crystal & symmetry & case & method & remark & result & expt. \\
\hline
wurtzite InP & P6$_3$mc, hexagonal & - & GW (G0W0 from PBE) & - & computed energy band gap 1.41 eV & InP (P63mc): band gap 1.42 eV (nanostructure, 300 K, photoluminescence) \\
monoclinic MnSe$_2$O$_6$ & P2$_1$/c, monoclinic & under uniaxial strain of +3% in the [001] direction, other dimensions fixed & WC & - & largest atomic spin magnetic moment 2.623 μ_B & - \\
cubic AlIn$_3$As$_4$ & P$\bar{4}$3m, cubic & lattice fixed to that of AlGa$_3$As$_4$ & PET-OMat-S (machine-learned potential) & - & lowest optical-branch frequency at the BZ center (negative for an imaginary mode) -41.66 1/cm & - \\
orthorhombic Hf$_3$Ni$_2$Si$_3$ & Cmcm, orthorhombic & biaxially strained by +1% in the (001) plane & DFT-PBE & - & mean atomic volume 15.5 Å³/atom & unstrained Hf3Ni2Si3 (Cmcm): volume 15.35 Å³/atom (diffraction) \\
GaP & - & isolated sheet & DFT-PBE & - & EA 4.12 eV & - \\
tetragonal ZrTiNbN$_3$ & I4mm, tetragonal & biaxially strained by -0.5% in the (001) plane & DFT-PBE & - & N(E) within ~0.2 eV of E$_F$ 0.432 states/eV per atom; strain-induced change in total energy 1.151 meV atom⁻¹; avg. in-plane stress (+ = tension) -3.303 GPa & - \\
rutile SnO$_2$ & P4$_2$/mnm, tetragonal & biaxially strained by -3% in the (001) plane & RPBE & without LO-TO splitting & top zone-centre optical mode 749 1/cm & unstrained SnO2 (rutile, P42/mnm): highest zone-centre phonon 779.2 cm⁻¹ (powder, Raman) \\
CuPt-ordered InGaAs$_2$ & R3m, rhombohedral & biaxially strained by +1% in the (0001) plane & DFT-PBE & - & mean atomic volume 27.2 Å³/atom & - \\
hexagonal TlGaSeTe & P$\bar{6}$m2, hexagonal & -1.5% [1$\bar{1}$00] uniaxial strain & PBE+D3(BJ) & - & strain-induced change in total energy 0.847 meV atom⁻¹; uniaxial normal stress (compression negative) -0.469 GPa & - \\
trigonal Mo$_4$S$_4$Se$_3$Te & P3m1, trigonal & biaxially strained by +0.75% in the (0001) plane & PBE+D3(BJ) & - & ε$_⊥$ (normal to the (0001) plane) -0.283 % & - \\
InGaS2 & P63mc & - & PET-OMAD-S+D3(BJ) (machine-learned potential) & - & lowest optical-branch frequency at the BZ center (negative for an imaginary mode) 25.29 1/cm & - \\
trigonal InAl$_3$P$_4$ & P3m1, trigonal & - & rSCAN & - & directionally averaged hole effective mass (harmonic mean) 0.385 m0 & - \\
SrSc2PbO6 & P4/mmm & at 3 GPa & DFT-PBEsol & - & N(E) within ~0.2 eV of E$_F$ 0.971 states/eV per atom & - \\
monoclinic Sn$_3$GeSi$_2$N$_8$ & Pm, monoclinic & biaxially strained by -0.8% in the (010) plane & PBE+D3(BJ) & doubtful & directionally averaged hole effective mass (harmonic mean) 2.087 m0 & - \\
Al3PAs2 & P3m1 & - & DFT (LDA) & - & conduction-band effective mass 0.32 m0 & - \\
zinc-blende SiGe & F-43m & - & DFT-PBE & without LO-TO splitting & top zone-centre optical mode 397 1/cm & Si0.5Ge0.5 (diamond-type random alloy, Fd-3m): highest zone-centre phonon 490 cm⁻¹ (film, 300 K, Raman scattering) \\
trigonal InAlNSb & P3m1, trigonal & -2% [0001] uniaxial strain & r2SCAN+SOC & - & N(E) within ~0.2 eV of E$_F$ 0.147 states/eV per atom; uniaxial normal stress (compression negative) -2.780 GPa & - \\
monoclinic GaBiTe$_4$ & P2/m, monoclinic & - & PBE+D3(BJ) & - & mean atomic volume 29.7 Å³/atom & - \\
cubic InGa & Pm$\bar{3}$m, cubic & - & PET-OMat-S (machine-learned potential) & - & ΔE relative to C2/m 5.14 meV atom⁻¹ & - \\
rhombohedral As$_8$Se$_9$ & R$\bar{3}$m, rhombohedral & lattice fixed to that of As$_8$Te$_9$ & DFT-PBE & doubtful & N(E) within ~0.4 eV of E$_F$ 0.130 states/eV per atom & - \\
trigonal BiGe$_2$SbTe$_5$ & P3m1, trigonal & - & DFT-PBE & - & computed smallest valence-to-conduction band gap at the same k-point 0.408 eV & - \\
L12 Pd$_3$Fe & - & - & DFT-PBE & - & bulk modulus B 169 GPa & bulk modulus 183 GPa (atomically ordered cubic (Cu3Au type), high-pressure powder neutron diffraction) \\
monoclinic CoPd & Pm, monoclinic & - & DFT-PBE & - & magnetic moment per atom 1.07 μB per atom & CoPd (alloy, Fm-3m): saturation moment per atom 1.165 μB (magnetic induction) \\
trigonal CdZn$_5$O$_6$ & P3m1, trigonal & at 8 gigapascals & WC & - & mean atomic volume 11.8 Å³/atom & - \\